Calculations on InMnVBr6 (P312) with LDA yield a volume of 27.5 Å³/atom.
Calculations on Cd4 Ga1 La2 Sn1 Zn2 (C222) with HSE06 (remark: without LO-TO splitting) yield a highest zone-center phonon of 193 cm-1.
Calculations on Al3 Ge3 Ni4 Ta2 (I4/mmm) with r²SCAN yield a lowest optical phonon at the zone centre (negative if imaginary) of 69.93 cm⁻¹.
Calculations on beta-hafnium nitride bromide with CHGNet 0.3.0+D3(BJ) (machine-learned potential) (remark: without LO-TO splitting) yield a highest zone-center phonon of 404 cm-1.
With LAK, we obtain for B1 scandium(III) nitride (+3% biaxial strain parallel to (110), zero out-of-plane strain) an energy relative to the unstrained cell of 32.15 meV/atom and a mean in-plane stress, positive in tension of 13.91 GPa.
Calculations on aluminium thiophosphate (I-4) (-3% biaxial strain parallel to (001), zero out-of-plane strain) with HSE06 yield a calculated smallest direct gap of 3.797 eV.
Calculations on tetradymite-type Sb2SeTe2 with PBEsol+D3(BJ)-ATM (remark: doubtful: the k-points may have missed a band edge, or a crossing of bands) yield a calculated smallest direct gap of 0.332 eV. When Sb2SeTe2 (R-3m) is measured, the band gap is 0.34 eV (296 K, optical transmission).
With PBEsol, we obtain for Nb1 O8 P2 Sr1 (C2/m) a calculated band gap of 0.00 eV.
Calculations on Br1 I3 Mg2 (Pm) (-3% axial strain in the [010] direction) with r2SCAN+rVV10 yield a volume of 32.0 Å³/atom.
With r2SCAN+SOC, we obtain for C1 N1 Ta1 Zr1 (R3m) a volume of 11.7 Å³/atom.
With M06-HF, we obtain for rock-salt MgSe (Fm-3m) a calculated smallest direct gap of 8.089 eV. When MgSe (zincblende, F-43m) is measured, the band gap is 4.0 eV.
With TPSS, we obtain for Cr1 Ni3 P3 Pd2 (Amm2) (remark: doubtful: it includes the strain energy of another functional's geometry) a formation energy of -0.49 eV/atom.
With PET-OMat-S (machine-learned potential), we obtain for KHBr2 (R-3m) (-2.4% uniaxial strain along [1-100]) an energy relative to the unstrained cell of 0.420 meV/atom and a uniaxial stress, positive in tension of -0.141 GPa.
With HSE06, we obtain for MnPd2 (Immm) (remark: not the ground state) a calculated band gap of 0.00 eV.
With AM05, we obtain for Na2HfBr2I4 (C2/m) a calculated band gap of 2.22 eV.
Calculations on Au1 Cu3 Pt2 (P4/mmm) with optPBE-vdW (remark: doubtful: the average over energy may be far from the value at the Fermi level itself, and can even change the other way) yield a density of states within about 0.2 eV of the Fermi level of 0.356 states/eV per atom.
With LDA, we obtain for F1 In1 Se1 (P6_3mc) a formation energy of -1.40 eV/atom.
Calculations on As2 Ga6 In1 P5 (R3m) (-1.5% axial strain in the [11-20] direction) with PBEsol yield a calculated band gap of 0.31 eV.
With r²SCAN, we obtain for Co3 La1 Pd2 (Cmmm) (-3% axial strain in the [010] direction) (remark: without LO-TO splitting) a highest zone-center phonon of 287 cm-1.
With LDA, we obtain for Au1 Br2 Cl1 Rb4 (P2/m) a volume of 34.9 Å³/atom.
Calculations on Al4 Nb4 V3 W1 (P2/m) with SCAN (remark: doubtful: it includes the strain energy of another functional's geometry) yield an energy of mixing from NbVAl and NbWAl in the Imma structure of -8.209 meV/atom.
With r²SCAN, we obtain for Mo1 Nb1 Ti1 (Imma) a volume of 17.7 Å³/atom.
With HSE06, we obtain for Al1 Ga1 In2 Sb4 (Amm2) a calculated band gap of 0.57 eV.
With HSE06+BSE, we obtain for Ca1 O6 Pb1 Ti2 (Pmm2) a binding energy of the lowest direct exciton of 0.443 eV and a refractive index at 589 nm with excitons of 2.317.